Al2CoRu2 (space group I4/mmm) by DFT (LDA) -> DOS within ~0.2 eV of EF 0.926 states/eV per atom, near-EF spin polarization -19.97 %, largest atomic spin magnetic moment 1.805 μB
SrTa4O11 (space group P6322), at 4 GPa by hybrid DFT (HSE06) -> cell length a 6.206 Å, lattice constant c 12.28 Å, crystal density 8.005 g/cc, mean NN distance 2.000 Å, shortest O–neighbor distance in the first coordination shell 1.947 Å, first-shell O bond distance (max.) 2.042 Å; vs measured: SrTa4O11 (P6322) at ambient pressure: a = 6.254, c = 12.332 Å (295 K, diffraction)
Sr2RuCuZn6 (space group C2/m), +2% biaxial strain in the (001) plane by WC -> calculated band gap Eg 0.00 eV
ZnCdGeSe4 (space group I-4), -3% isotropic strain within the (001) plane by TPSS (remark: doubtful) -> directional harmonic mean hole mass ⟨1/mh*⟩⁻¹ 0.762 m_e
Sn2SSe3, sheet by vdW-DF-cx (remark: doubtful) -> electron affinity (EA) 5.47 eV
In3Al3Rh2 (space group Pmc21), pressure: 6 GPa by v2-sregTM -> DOS within ~0.4 eV of EF 0.347 states/eV per atom
Zn3MgCdO5 (space group P1), under uniaxial strain of +1.2% in the [010] direction by PET-OMAD-S (machine-learned potential) -> volume per atom 12.6 Å³ per atom
PtPd3CoFe5 (space group Pmm2) by MACE-MPA-0 (machine-learned potential) -> formation energy per atom -0.05 eV per atom
Zr3AlSe (space group Cmcm), on the lattice of Zr3AlS by DFT (r2SCAN) -> bulk modulus K 143 GPa
body-centered cubic silver phosphate, +1.6% axial strain along [001] at fixed cross-section by hybrid DFT (HSE06) -> mean NN distance 1.867 Å, shortest O–neighbor distance in the first coordination shell 1.547 Å, first-shell O bond distance (max.) 1.547 Å
AgRb2F5 (space group P4/mmm), under uniaxial strain of -1% in the [100] direction by DFT (PBEsol) -> volume per atom 19.5 Å³ per atom
α-tellurium dioxide by hybrid DFT (HSE06) -> calculated minimum direct band gap 4.212 eV; vs measured: smallest direct gap 3.79 eV (alpha-TeO2 (paratellurite), powder, diffuse reflectance spectroscopy)
TiMnO3 (space group R3c) by DFT (LDA) (remark: not the ground state) -> largest atomic spin magnetic moment 4.225 μB; vs measured: ordered moment 3.9 μB (for Mn, 2 K, neutron diffraction)
TlSe-type GaInTe2 (space group I4/mcm), -3% isotropic strain within the (100) plane by MACE-MPA-0 (machine-learned potential) -> energy difference ΔE with respect to the unstrained lattice 9.381 meV atom⁻¹, average in-plane normal stress (+ tensile, − compressive) -1.644 GPa
C4H6O2 (space group Fdd2) by HSE06+D3 -> calculated minimum direct band gap 6.426 eV
H-phase AlTi2C by DFT (PBEsol) -> volume per atom 13.6 Å³ per atom
Cd2CaSSe2 (space group Imm2) by hybrid DFT (HSE06) -> Debye temperature ΘD from the average sound velocity 176.0 K
SnHf3 (space group Pm-3m) by SCAN -> DOS within ~0.2 eV of EF 0.883 states/eV per atom, Fermi-surface average of vF 3.410 10⁵ m/s
HfPtO4 (space group I41md) by DFT (r2SCAN) -> volume per atom 11.8 Å³ per atom
C8H4Cr2S8P2 (space group Cmce) by rVV10 -> formation energy per atom 0.33 eV per atom
Ca3SrO4 (space group Pm-3m) by rigid-ion Morse (force field) -> volume per atom 14.5 Å³ per atom
CdBa2O3 (space group Pnma) by DFT (r2SCAN) -> crystal density 6.629 g/cc, mean NN distance 2.417 Å, cell length a 8.141 Å, length of lattice vector b 3.738 Å, lattice constant c 14.32 Å, average O-site bond length (first coordination sphere) 2.276 Å
Mn4TaTi3 (space group C2/m) by hybrid DFT (HSE06) -> calculated band gap Eg 0.00 eV
MgBAsO5 (space group P3121) by DFT (PBEsol) -> CBM effective mass 0.43 m_e